Calculated properties

At the HSE06 level, orthorhombic CdTe2 (Pnnm, no. 58) shows a calculated band gap of 0.5 eV. When CdTe2 (Pa-3) is measured, the band gap is 1.08 eV (film, indirect gap). According to r²SCAN, tetragonal HgAs2 (I4122, no. 98) has an atomic volume of 26 Å^3/atom. At the HSE06 level, BeS (Cmc21) shows an atomic volume of 15 Å^3/atom. According to Meep, on r²SCAN with the gap of HSE06, YMgScS4 (Imma) has a wire-grid ER (193 nm) of 36.6 dB and a TM transmittance of the wire grid at 193 nm of 24 %. At the r²SCAN+rVV10 level, tetragonal HgCd2BeTe4 (I-42m, no. 121) shows a mass density of 6.32 g/cc, a ΔE vs. competing phases of 16 meV atom⁻¹ and an atomization energy per atom of 2.56 eV atom⁻¹. At the the Boltzmann equation for a metal (on r²SCAN's electron-phonon coupling, with PBEsol's spin-orbit correction) level, Th2CH2 (P-3m1) (spin-orbit: if heavy) shows an intrinsic (phonon-limited) resistivity ρ at 300 K of 19.18 μΩ-cm, an electrical resistivity due to phonon scattering at 300 K in the direction of highest conductivity (r²SCAN plus any spin-orbit coupling correction) of 16.68 μΩ-cm, a ratio of worst-direction to best-direction resistivity in r2SCAN, after any SOC correction of 1.24, an electron mean free path λ at 300 K (r2SCAN, with any SOC correction) of 12.8 nm, an electron Drude lifetime τD at T = 300 K from r2SCAN, with spin–orbit correction if any of 20.0 fs and a r2SCAN resistivity of a square wire of width 8 nm at 300 K, including any spin-orbit correction of 43.6 μΩ-cm. According to r²SCAN, orthorhombic Ti3Nb2B2 (Cmmm, no. 65) has a modulus of rigidity of 68 GPa and a Young's modulus of 180 GPa. At the r²SCAN+rVV10 level, hexagonal antimony telluride (P63mc, no. 186) shows a modulus of rigidity of 18 GPa and a Young's modulus of 45 GPa. In the lab, Sb2Te3 (R-3m) shows a shear modulus of 18 GPa (polycrystal, 300 K, resonant ultrasound) and a Young's modulus of 45 GPa (polycrystal, 300 K, resonant ultrasound). At the r²SCAN, of the electrons alone, at long wavelengths level, orthorhombic silica (Ama2, no. 40) shows a refractive index anisotropy (Δn) of 0.003 and an index of refraction of 1.454. As measured, SiO2 (amorphous) has a refractive index of 1.46 (infrared). As measured, SiO2 (quartz, P3121) has a size of the birefringence of 0.009 (amethyst quartz). According to r²SCAN, monoclinic Mg2Ti5N7 (C2/m, no. 12) has a transparency bandwidth above the lowest plasmon energy of 0.00 eV, a width of the energy window where the principal components of Re ε differ in sign of 0.00 eV, a C* (CIE L*C*h) of 6, a lightness in CIE L*a*b* colour space of 51, an a* (redness/greenness) of 2 and a CIELAB yellow-blue coordinate b* of -5. According to strained cells' levels (r²SCAN, without spin-orbit coupling), InS (P63/mmc) (temperature: 900, bands: hse06, carriers: holes, doping: 19) has a hole deformation potential of 2.7 eV. At the r²SCAN+U level, monoclinic CaCo5O10 (C2/c, no. 15) shows a mass density of 4.41 g/cc and a ΔE vs. competing phases of 74 meV atom⁻¹. According to r²SCAN, rhombohedral discandium carbide (R-3m, no. 166) has a calculated band gap of 0.0 eV. At the r²SCAN level, rhombohedral Sr2AgInAsPH2 (R3m, no. 160) shows a modulus of rigidity of 27 GPa and a Young's modulus of 67 GPa. At the r²SCAN+rVV10 level, monoclinic La8Mg2P3S6 (P2/m, no. 10) shows a lowest principal plasma energy of 1.16 eV, an intermediate-to-maximum principal plasma frequency ratio of 0.98, a solar absorptivity of a planar surface of 48 %, a light transmittance τv of a layer of thickness 200 nm under daylight illumination of 5 %, a Q_LSP (−ε′/ε″) at 555 nm of 0.00 and a spectral reflectance at 555 nm of 10 %. According to r²SCAN+rVV10, rhombohedral Zr3Te4 (R3m, no. 160) has a net magnetization of 0.0 μB/atom. At the r²SCAN+U, quasi-harmonic to first order level, monoclinic AlTiB2O6 (C2/c, no. 15) shows an average linear thermal expansion coefficient at 300 K (r2SCAN+U) of 6.5 ppm/K, a r²SCAN+U average coefficient of linear thermal expansion between 300 and 1000 K of 8.6 ppm/K, a r2SCAN+U Grüneisen parameter γ at 300 K of 1.40 and a r2SCAN+U thermal pressure coefficient at 300 K of 4.10 MPa/K. According to HSE06, orthorhombic Mg2OSe (Pmmn, no. 59) has a calculated band gap of 3.6 eV. At the r²SCAN+rVV10 level, hexagonal MgHfSe2 (P63/mmc, no. 194) shows an atomic volume of 20 Å^3/atom. According to r²SCAN+DMFT at 600 K with no U on the anions, trigonal Sc2TiN3 (P-3m1, no. 164) (double counting: following, bands: r2scan, kelvin: 600, wavelength: 633) has a paramagnetic gap from the DMFT optics calculation of 0.0 eV, a DMFT reflectance at 633 nm of 16 %, an α_DMFT(λ = 633 nm) of 17.1 per μm, a ratio of DMFT to DFT optical spectral weight up to 0.5 eV of 102 %, a solar absorptivity of the planar metal surface from dynamical mean-field theory of 55 % and a light transmittance τv (10 nm film, DMFT) of 73 %. According to r²SCAN, a (310)-oriented cubic NbRu4Ga3 surface (Im-3m, no. 229) has an E_surf of 2.5 J m⁻². According to Boltzmann equation in PET-MAD, on a structure that the potential relaxed and DFT didn't, Ba3MoN4 (Pbca) (temperature: 300) has an average κL at 300 K (MLIP, BTE) of 1.08 W m⁻¹ K⁻¹, a largest eigenvalue of the κl tensor at 300 K (MLIP + BTE) of 1.34 W m⁻¹ K⁻¹, a lowest principal lattice thermal conductivity (LTC) at 300 K from a phonon BTE calculation with a machine learning potential (MLP) of 0.76 W m⁻¹ K⁻¹, a MLIP-based Boltzmann-transport lattice thermal conductivity anisotropy (highest/lowest direction) at 300 K of 1.77, an isotopically pure mean κL at 300 K (MLIP, BTE) of 1.08 W m⁻¹ K⁻¹ and an avg. phonon linewidth/frequency (300 K, BTE, ML potential) of 2.65 %. At the r²SCAN level, the (11-21) surface of ErPdHg (P-62m) (another cut) shows an E_surf of 1.1 J m⁻². At the r²SCAN level, LaY3SnSb3 (Pm-3m) shows an atomic volume of 31 Å^3/atom. According to r²SCAN+rVV10, RbSi3As3 (Pmn21) has a compression modulus of 30 GPa. At the PBEsol level, a (114)-oriented tetragonal Sc2GaGeO2 surface (P-4m2, no. 115) shows an E_surf of 1.2 J m⁻². According to r²SCAN, tetragonal CaYTe2 (P4/nmm, no. 129) has a formation energy from the elements of -1.7 eV atom⁻¹. At the HSE06 level, triclinic Cu4Ga4Si7P12Se4 (P1, no. 1) shows a net magnetization of 0.0 μB/atom. At the HSE06+D3 level, tetragonal AuBTe2 (I-42d, no. 122) shows a net magnetization of 0.0 μB/atom. According to r²SCAN, rhombohedral Cd2Hf2(CN2)3N2 (R-3m, no. 166) has a mass density of 6.35 g/cc, a ΔE vs. competing phases of -3 meV atom⁻¹ and an atomization energy per atom of 5.69 eV atom⁻¹. At the r²SCAN+U level, GdTiMoO6 (Pmc21) (remark: the magnetic order is undecided) shows a highest magnetic moment on any atom of 6.87 μ_B, a saturation magnetic polarisation Js of 0.00 T and an energy change from FM to the most stable non-FM ordering of -6 meV per magnetic atom. At the HSE06 level, rhombohedral Co4Ge3Sb6Se3 (R-3, no. 148) shows a calculated Eg (direct) of 0.76 eV.